Calculations on GeSb2S2Te2 (R3m) with rVV10 (remark: without LO-TO splitting) yield an ω_max(Γ) of 224 1/cm.

With SevenNet-0+D3(BJ) (machine-learned potential), we obtain for 3R-InSe (uniaxially strained by -1% along [0001]) (remark: without LO-TO splitting) an ω_max(Γ) of 235 1/cm. Experimentally, unstrained InSe (gamma (layered), R3m) has a highest zone-centre phonon of 227 cm⁻¹ (Raman).